| Crystal | Space group | System | Theory | Remark | Result | experiment |
|---|---|---|---|---|---|---|
| NaAlGe | P4/nmm | - | r²SCAN | - | formation energy -0.26 eV/atom | - |
| α-BeSO4 | - | +1.2% biaxial strain in the (001) plane | LDA | - | volume 11.4 Å^3/atom | unstrained BeSO4 (I-4): volume 11.59 Å³/atom (diffraction) |
| NaTlO2 | R-3m | at 4.5 GPa | LDA | - | CBM effective mass 0.23 m₀ | - |
| B6P | R-3m | +1.2% biaxial strain in the (0001) plane | vdW-DF-C09 | - | hole conductivity effective mass (directional harmonic mean) 0.725 m₀ | - |
| rock-salt LiI | - | +1.5% biaxial strain in the (001) plane, other dimensions held | LDA | doubtful | CBM effective mass 0.58 m₀ | - |
| YGaN2 | P3m1 | -2.25% biaxial strain in the (11-20) plane | GGA-PBEsol | - | (11-20) out-of-plane strain 2.717 % | - |
| SrZn2Sb2 | P-3m1 | - | GGA-PBE | - | mean density of states in a window of roughly ±0.2 eV centred on EF 0.043 states/eV per atom | - |
| HfZr3N4 | P4/mmm | - | GGA-PBEsol | - | a-axis lattice constant 3.212 Å; length of lattice vector c 9.073 Å; ρ_calc 9.018 g/cm^3; nearest-neighbor distance averaged over all atoms 2.256 Å | - |
| Ag | - | -1.5% biaxial strain in the (001) plane | revPBE | doubtful: the k-mesh, or the interpolation on it, may be too coarse | E(ε) − E(0) 1.377 meV atom⁻¹; average in-plane stress (σxx + σyy)/2 (tensile > 0) -1.181 GPa | - |
| Lu | P63/mmc | - | r²SCAN | - | frequency of the lowest Γ-point optical mode (negative values denote imaginary frequencies) 65.94 cm⁻¹; phonon-limited in-plane resistivity ρab at room temperature 74.12 μΩ cm; e-ph resistivity at room temperature (I ∥ c) 32.23 μΩ cm; electron-phonon mass enhancement parameter λ 0.667; electronic MFP λe (T = 300 K) 2.232 nm | resistivity 76.6 μΩ cm (in the basal plane, 295 K, handbook value), resistivity 34.7 μΩ cm (single crystal, along c, 298 K), electron–phonon coupling constant 0.31 |
| NaCl-type BaSe | - | -0.5% biaxial strain in the (001) plane | GW (G0W0 from PBE) | - | calculated min. direct gap 3.229 eV | unstrained BaSe (NaCl type, Fm-3m): smallest direct gap 3.66 eV (single crystal, 2 K, direct gap at X point) |
| B2 MgAg | Pm-3m | - | r²SCAN | - | mean density of states in a window of roughly ±0.2 eV centred on EF 0.276 states/eV per atom; ⟨vF⟩ 13.37 10⁵ m/s; direction-averaged ωp 8.609 eV; ρ × λ (directional average) 9.302 10⁻¹⁶ Ω m² | - |